Simulation summary

DFT (r2SCAN) run on SnIn2Rh2 (space group No. 127), (100) surface plane, 10.6 Å film finished: surface energy = 1.23 J m⁻²
DFT (PBEsol) run on FePt2Ni2 (space group R3m), (11-20) surface, 9.3 Å film finished: surface energy = 2.35 J m⁻²
optB88-vdW run on Ni3Pt (space group No. 139), (100) surface plane, 3.6 Å film (remark: doubtful: it includes the strain energy of another functional's geometry) finished: surface energy = 2.46 J m⁻²
HSE12 run on NbNiCuAl (space group F-43m), (110) surface, 6.3 Å film (remark: doubtful: it includes the strain energy of another functional's geometry) finished: surface energy = 2.04 J m⁻²
DFT (PBEsol) run on RuMoV (space group No. 129), (100) surface plane, 12.1 Å film finished: surface energy = 3.17 J m⁻²
DFT (r2SCAN) run on InPt2Sc (space group No. 225), (110) surface plane, 4.6 Å film finished: surface energy = 1.16 J m⁻²
DFT (PBEsol) run on Al2NiPt (space group No. 225), (110) surface plane, 10.5 Å film finished: surface energy = 1.49 J m⁻²
hybrid DFT (HSE06) run on V2Ta3C5 (space group No. 12), (100) surface plane, 17.7 Å film (remark: doubtful: it includes the strain energy of another functional's geometry) finished: surface energy = 3.35 J m⁻²
DFT (PBEsol) run on FeMnGe (space group No. 59), (010) surface plane, 5.7 Å film finished: surface energy = 2.17 J m⁻²
DFT (PBEsol) run on AlPt2ScCa (space group No. 119), (100) surface plane, 12.5 Å film finished: surface energy = 1.23 J m⁻²
hybrid DFT (HSE06) run on CsScCdBr6 (space group P312), (11-20) surface, 3.5 Å film (remark: doubtful: it includes the strain energy of another functional's geometry) finished: surface energy = 0.09 J m⁻²
hybrid DFT (HSE06) run on body-centered cubic elemental sodium, (111) surface plane, 9.6 Å film (remark: doubtful: it includes the strain energy of another functional's geometry) finished: surface energy = 0.26 J m⁻² [lab value: Na (Im-3m): mean surface energy = 0.234 J/m² (estimated from the liquid's surface energy at the melting point)]
hybrid DFT (HSE06) run on MgCaBa3 (space group No. 63), (001) surface plane, 6.2 Å film (remark: doubtful: it includes the strain energy of another functional's geometry) finished: surface energy = 0.30 J m⁻²
DFT (PBEsol) run on HgCdOSe (space group No. 29), (100) surface plane, 16.7 Å film finished: surface energy = 0.37 J m⁻²
hybrid DFT (HSE06) run on HgAsP (space group No. 160), (11-20) surface plane, 8.7 Å film (remark: doubtful: it includes the strain energy of another functional's geometry) finished: surface energy = 0.48 J m⁻²
DFT (r2SCAN) run on Nb3WC4 (space group R-3m), (11-20) surface, 6.3 Å film finished: surface energy = 2.94 J m⁻²
WC run on RhZrAs (space group No. 62), (010) surface plane, 3.9 Å film (remark: doubtful: it includes the strain energy of another functional's geometry) finished: surface energy = 1.96 J m⁻²
r²SCAN+rVV10 run on TiSi2C3 (space group P3m1), (11-20) surface, 6.3 Å film finished: surface energy = 2.58 J m⁻²
r²SCAN+rVV10 run on K2LiScCl6 (space group I4/m), (100) surface, 13.8 Å film finished: surface energy = 0.41 J m⁻²
r²SCAN+rVV10 run on NiWSi (space group No. 62), (001) surface plane, 3.5 Å film (remark: doubtful: it includes the strain energy of another functional's geometry) finished: surface energy = 2.79 J m⁻²
rev-vdW-DF2 run on NbWMo4 (space group Cmm2), (100) surface, 6.3 Å film (remark: doubtful: it includes the strain energy of another functional's geometry) finished: surface energy = 3.59 J m⁻²
DFT (r2SCAN) run on CuPdIrTi (space group No. 216), (110) surface plane, 10.7 Å film finished: surface energy = 2.06 J m⁻²
DFT (PBEsol) run on C49 zirconium disilicide, (100) surface plane, 7.3 Å film finished: surface energy = 2.16 J m⁻²
mBEEF run on La2Pd2Te (space group P4/mbm), (100) surface, 11.7 Å film (remark: doubtful: it includes the strain energy of another functional's geometry) finished: surface energy = 0.88 J m⁻²
hybrid DFT (HSE06) run on Sn4NiPd (space group No. 123), (101) surface plane, 7.3 Å film (remark: doubtful: it includes the strain energy of another functional's geometry) finished: surface energy = 0.61 J m⁻²
MACE-MPA-0+D3(BJ) (machine-learned potential) run on Hg2Zn3Se4Te (space group R3m), (010) surface, 6.3 Å film finished: surface energy = 0.39 J m⁻²
HISS run on NiRu2Mo3 (space group No. 187), (11-20) surface plane, 8.2 Å film (remark: doubtful: it includes the strain energy of another functional's geometry) finished: surface energy = 2.81 J m⁻²
SevenNet-l3i5 (machine-learned potential) run on V3SrO8 (space group No. 12), (100) surface plane, 12.9 Å film finished: surface energy = 1.05 J m⁻²
r²SCAN+rVV10 run on FeMoTa2 (space group No. 225), (110) surface plane, 8.8 Å film (remark: doubtful: it includes the strain energy of another functional's geometry) finished: surface energy = 3.28 J m⁻²
SG4 run on Mg2Cd3S3Se2 (space group Imm2), (100) surface, 6.2 Å film (remark: doubtful: it includes the strain energy of another functional's geometry) finished: surface energy = 0.45 J m⁻²
DFT (r2SCAN) run on CrSc2C2 (space group No. 12), (001) surface plane, 11.0 Å film finished: surface energy = 2.14 J m⁻²
r²SCAN+SOC run on SnCa3Se4 (space group No. 123), (110) surface plane, 11.8 Å film finished: surface energy = 0.36 J m⁻²